{"formula": "tetragonal Na3PS4", "sg": "P-421c", "case": "temperature: 300", "xc": "Boltzmann equation in the hybrid HSE06", "average phonon broadening relative to mode frequency at 300 K from the BTE with the HSE06 hybrid functional [%]": 13.06}
{"formula": "monoclinic Bi2ZnFe2O8(OH)2", "sg": "P21/c, no. 14", "xc": "PBEsol+DMFT at 600 K with no U on the anions, paramagnetic, from the conductivity under 0.5 eV", "remark": "as a metal, which may be false", "effective plasma frequency ω_p from the DMFT optical spectral weight below 0.5 eV [eV]": 1.05}
{"formula": "monoclinic Sc5HfN5", "sg": "C2/m, no. 12", "xc": "r2SCAN", "incompressibility [GPa]": 193}
{"formula": "NaAlTe2", "sg": "I4/mcm", "xc": "PBEsol, on the structure from B3LYP", "clamped-ion dielectric permittivity within GGA-PBEsol": 7.01}
{"formula": "Sc2AsS", "sg": "R-3m", "xc": "r2SCAN", "λ_ep⟨(ħω)²⟩ with the r²SCAN functional [meV²]": 208, "logarithmic average phonon frequency ω_log in r2SCAN [meV]": 23.5, "clean-limit depairing current density [MA/cm²]": 0.00}
{"formula": "Ag2CdSnTe4", "sg": "I-42m", "xc": "r2SCAN", "theoretical density [g/cc]": 5.85, "signed distance to the hull of all other phases (positive above) [meV per atom]": -4, "E_coh [eV/atom]": 2.66}
{"formula": "tetragonal BaCdOTe", "sg": "P4/nmm, no. 129", "xc": "r2SCAN", "remark": "the magnetic order is undecided", "maximum atomic magnetic moment μ_max [Bohr magnetons]": 0.08, "magnetization [T]": 0.01, "absolute value of the spin polarization at E_F [%]": 73}
{"formula": "monoclinic Ag2GeS3", "sg": "Cc, no. 9", "xc": "a thermal average over PBEsol's bands (fitted to HSE06's)", "electron conductivity mass m*_c [m_0]": 0.27}
{"formula": "La2Sn2O7 pyrochlore", "xc": "Boltzmann equation in the hybrid HSE06", "off-diagonal share of the lattice thermal conductivity at 300 K in an HSE06 BTE calculation [%]": 6.86, "max-to-min anisotropy ratio of the phonon thermal conductivity at 300 K from HSE06 BTE calculations": 1.00, "smallest principal value of the HSE06 BTE lattice thermal conductivity tensor at 300 K [W/m-K]": 6.54, "average phonon broadening relative to mode frequency at 300 K from the BTE with the HSE06 hybrid functional [%]": 2.34, "average lattice thermal conductivity at 300 K from the Boltzmann transport equation (HSE06) [W/m-K]": 6.54, "average lattice thermal conductivity at 300 K for a grain size of 20 nm (HSE06) [W/m-K]": 2.18}
{"formula": "cubic Mg6ZrO8", "sg": "Fm-3m, no. 225", "xc": "HSE06", "computed E_gap [eV]": 6.23}
{"formula": "monoclinic Cr5S8", "sg": "C2/m, no. 12", "xc": "r2SCAN", "T_vis (daylight, 10 nm thick film) [%]": 41, "negative of the ratio of the real to the imaginary part of the permittivity at 633 nm": 0.00, "reflectance at 633 nm [%]": 36, "absolute reflectance anisotropy between polarizations at 633 nm [points]": 6, "red-green coordinate a* minus yellow-blue coordinate b*": -0.6}
{"formula": "hexagonal Zn2W3O8", "sg": "P63mc, no. 186", "xc": "Boltzmann equation in r2SCAN+U", "wave-like tunneling fraction of the lattice thermal conductivity at 300 K from the Boltzmann transport equation with r2SCAN+U [%]": 2.01, "ratio of maximum to minimum directional lattice thermal conductivity at 300 K from the Boltzmann transport equation with r2SCAN+U": 2.09, "lowest directional κ_L at 300 K (r2SCAN+U, phonon BTE) [W/m-K]": 6.93, "mean phonon Γ/ω at 300 K (r2SCAN+U BTE) [%]": 1.09, "average κ_lat (r2SCAN+U, 300 K) [W/m-K]": 12.0}
{"formula": "AsSeS", "sg": "P21/c", "case": "element: S", "xc": "the Bethe-Salpeter equation for an X-ray absorption spectrum (on r2SCAN's bands)", "BSE-calculated cross-section σ at the first peak of the sulfur K-edge NEXAFS spectrum [Mb]": 0.40}
{"formula": "trirutile ZnTa2O6", "xc": "HSE06", "V/N [A^3/atom]": 11.5, "observed": "ZnTa2O6 (Pbcn): volume 11.32 Å³/atom (diffraction)"}
{"formula": "orthorhombic BaCu2O4", "sg": "Cmmm, no. 65", "xc": "r2SCAN+U", "shear modulus of elasticity [GPa]": 28, "modulus of elasticity in tension [GPa]": 75}
{"formula": "rhombohedral Sc6ReO12", "sg": "R-3, no. 148", "xc": "r2SCANh", "computed direct band gap [eV]": 1.48, "bandgap calculated with spin–orbit coupling (SOC) [eV]": 1.39, "theoretical density [g/cc]": 5.04, "signed distance to the hull of all other phases (positive above) [meV per atom]": 5}